Simulation summary

ordered Mg₀.₅Zn₀.₅Se (P6₃mc, No. 186) | PBEsol | orientationally averaged effective hole mass (harmonic average) 0.328 mₑ | G_VRH 19.91 GPa | Young's modulus E in the Hill approximation 53.33 GPa | elastic tensor component C11 83.87 GPa | elastic tensor component C12 43.43 GPa
In₃BSb₄ (P4̄3m, No. 215) | PET-OMAD-S (machine-learned potential) | V/N 30 Å3/atom
InAl3N2As2 (P-4m2) | PBEsol | G_VRH 49.52 GPa | Young's modulus E in the Hill approximation 129.2 GPa | elastic tensor component C11 189.4 GPa | elastic tensor component C12 87.95 GPa | elastic tensor component C13 76.65 GPa | elastic tensor component C33 142.7 GPa
CsCl-type MgLa | PBEsol | density of states within about 0.2 eV of the Fermi energy 1.006 states/eV per atom | mean carrier speed at the Fermi energy 3.628 10⁵ m/s | Drude plasma energy ħω_p averaged over directions 3.820 eV | directionally averaged resistivity–mean free path product 14.32 10⁻¹⁶ Ω m²
Mo (molybdenum), (001) in-plane biaxial strain of +0.8% | PBEsol | density of states within about 0.2 eV of the Fermi energy 0.625 states/eV per atom | mean carrier speed at the Fermi energy 7.890 10⁵ m/s | Drude plasma energy ħω_p averaged over directions 8.693 eV | basal-plane Drude plasma energy ħω_p 8.653 eV | ħω_p,c 8.771 eV | directionally averaged resistivity–mean free path product 5.961 10⁻¹⁶ Ω m²; vs experiment: Mo (Im-3m): product of resistivity and mean free path 6.2 10⁻¹⁶ Ω m² (film, 295 K, by Fuchs' model, Fuchs-Sondheimer fit of resistivity against thickness); unstrained Mo (Im-3m): plasma energy 7.2 eV (295 K, Drude fit), plasma energy 7.5 eV, plasma energy 5.78 eV (from infrared Drude fit, optical)
AlCaSiH (P3m1, No. 156) | PET-OMAD-S (machine-learned potential) | V/N 17 Å3/atom
hcp zinc metal (P6₃/mmc, No. 194) | r2SCAN | basal-plane ρe-ph at 300 K 5.545 μΩ cm | c-axis resistivity due to electron-phonon scattering at 300 K 4.896 μΩ cm | dimensionless electron–phonon coupling λel-ph 0.356 | electron mean free path (EMFP) at 300 K 19.73 nm; vs experiment: resistivity 5.91 μΩ cm (hexagonal, single crystal, in the basal plane, 293 K), resistivity 6 μΩ cm (along c, heading says room temperature, text says near 0 C), electron–phonon coupling constant 0.38 (hcp)
wurtzite carborundum, (0001) in-plane biaxial strain of +3% | PBEsol | out-of-plane strain normal to (0001) -0.586 %
AgTaO₃ (silver tantalate) (R3̄c, No. 167) | PET-OMAD-S (machine-learned potential) | V/N 12 Å3/atom; vs experiment: AgTaO3 (R3c): volume 12.10 Å³/atom (diffraction)
PbS (lead sulphide) (P4₂/mmc, No. 131) | PBE | density of states within about 0.2 eV of the Fermi energy 0.621 states/eV per atom | mean carrier speed at the Fermi energy 3.251 10⁵ m/s
FeSeS (P2/m), 1 + 1 superlattice | PBEsol | V/N 15 Å3/atom
Ir₂CS (P6₃/mmc, No. 194) | PBEsol | lowest Γ-point phonon frequency excluding acoustic modes (imaginary reported as negative) -269.3 cm-1